DFT results

ordered In$_{0.5}$Al$_{0.5}$Se (space group Pnma) by PET-OMat-S (machine-learned potential) (remark: without LO-TO splitting) → highest zone-center phonon frequency 445 cm-1
Zr$_2$P$_2$O (space group C2/m), -3% biaxial strain in (100), no Poisson relaxation by HSE06 → computed band gap 0.00 eV
SSeSn4Te2 (space group #166), 6 GPa by PBEsol → lowest optical phonon at the zone centre (negative if imaginary) 57.38 cm⁻¹
Hf2TeSe4S2 (space group C2) by mBEEF → computed smallest direct gap 1.953 eV
AlRh2Ni (space group P4/mmm) by r²SCAN → volume 12.7 Å³/atom
kotulskite (palladium monotelluride), -0.75% [0001] uniaxial strain by v2-sregTM (remark: doubtful) → mean Fermi velocity 5.642 10⁵ m/s
Ga$_2$NiCo (space group P4/mmm) by r²SCAN → volume 11.9 Å³/atom
PdTe$_5$ (space group P2/m), +5.4% shear deformation between [100] and [010] by HSE06 (remark: without LO-TO splitting) → highest zone-center phonon frequency 189 cm-1
Co$_3$Rh$_3$MoTi (space group P$\bar{4}$m2) by SevenNet-0 (machine-learned potential) → formation energy -0.26 eV/atom
AgRaSF (space group P4/nmm) by PBEsol → hole mass (harmonic mean over directions) 0.657 m_e, shear modulus (Hill average) 25.78 GPa, Young's modulus (Hill average) 67.43 GPa, elastic constant C11 101.1 GPa, elastic constant C12 32.60 GPa
NiMnPt$_2$Co$_4$Cu$_4$ (space group I4/mmm) by WC → net magnetic moment 0.97 μB/atom
Zn$_2$GeSiN$_4$ (space group I$\bar{4}$2m), -3% strain along the [001] axis, no transverse cell relaxation by PBEsol (remark: without LO-TO splitting) → highest zone-center phonon frequency 807 cm-1
ditantalum pentoxide (Ta$_2$O$_5$) (space group C2/m), under biaxial strain of +1% in the (100) plane by r²SCAN → lowest optical phonon at the zone centre (negative if imaginary) 101.6 cm⁻¹, mean electronic relative permittivity 3.515, long-wavelength refractive index (mean over directions) 1.875; vs measured: unstrained Ta2O5 (phase not stated): electronic permittivity = 4.84 (refractive index squared), refractive index = 2.28 (at 400 nm)
InTi$_7$ (space group Fm$\bar{3}$m) by PET-MAD-S 1.6 (machine-learned potential) → volume 17.6 Å³/atom
FeVNb (space group Imma), under biaxial strain of +2.4% in the (010) plane by r²SCAN (remark: doubtful) → volume 14.1 Å³/atom
PbGe$_2$ (space group I4$_1$/amd) by vdW-DF-C09 → computed band gap 0.00 eV
AlB2-type MnB2 (space group P6/mmm), +2.25% shear strain between [0001] and [11-20] by PBEsol+SOC → computed band gap 0.00 eV; vs measured: unstrained MnB2 (P6/mmm): band gap = 0 eV (a metal, no gap)
Au$_2$ScMgSi$_2$ (space group P$\bar{6}$m2) by LDA (VWN) → density of states within about 0.2 eV of the Fermi level 0.331 states/eV per atom
Ga$_4$N$_3$As (space group Pmm2) by MS0 → formation energy -0.24 eV/atom
Cu$_2$AsTe (space group P$\bar{6}$m2) by SCAN → density of states within about 0.2 eV of the Fermi level 0.450 states/eV per atom, mean Fermi velocity 7.914 10⁵ m/s
Zn$_3$Cu$_2$Y (space group P6/mmm) by BLYP → formation energy -0.41 eV/atom
Cd$_2$Co$_2$Ge (space group P$\bar{3}$m1) by optB88-vdW → volume 16.3 Å³/atom
3R-moly disulfide, +3% strain along the [11$\bar{2}$0] axis, no transverse cell relaxation by BEEF-vdW → computed smallest direct gap 1.486 eV
ZrInSeS (space group R3m) by BEEF-vdW → density of states within about 0.2 eV of the Fermi level 0.525 states/eV per atom, mean Fermi velocity 4.345 10⁵ m/s
CoTiGe (space group P$\bar{6}$2m), under biaxial strain of +3.6% in the (0001) plane by LDA → net magnetic moment 0.20 μB/atom
ordered Cs$_2$Se$_{0.5}$S$_{2.5}$ (space group Cm) by r²SCAN → density 3.604 g/cm³, mean distance to the nearest neighbour 2.691 Å, lattice constant a 11.18 Å, lattice constant b 7.742 Å, lattice constant c 8.209 Å, β of the conventional cell 90.59 °
RuPt (space group P4/mmm) by AM05 (remark: without LO-TO splitting) → highest zone-center phonon frequency 213 cm-1
LiBGeO$_4$ (space group I$\bar{4}$) by HSE06 → volume 10.0 Å³/atom; vs measured: volume = 9.99 Å³/atom (diffraction)
Ni$_3$WTi$_4$ (space group P4/mmm) by SevenNet-l3i5 (machine-learned potential) (remark: doubtful: it relaxed to a cell whose proportions differ from the given one's by over 8%) → formation energy -0.34 eV/atom
Cd2SnPbSb4 (space group I-4) by r²SCAN → density of states within about 0.4 eV of the Fermi level 0.105 states/eV per atom, highest zone-centre vibration of the computed cell 174.1 cm⁻¹, energy of mixing from CdSnSb2 and CdPbSb2 in the I-42d structure 0.017 meV/atom
LaZrSbO6 (space group P312) by PET-MAD-S 1.6 (machine-learned potential) → shear modulus (Hill average) 55.50 GPa, Young's modulus (Hill average) 145.9 GPa, elastic constant C11 256.9 GPa, elastic constant C12 129.0 GPa, elastic constant C13 88.26 GPa, elastic constant C33 138.0 GPa
Sn3Pb2SeTe4 (space group C2/m) by PET-OMat-S (machine-learned potential) → bulk modulus 39 GPa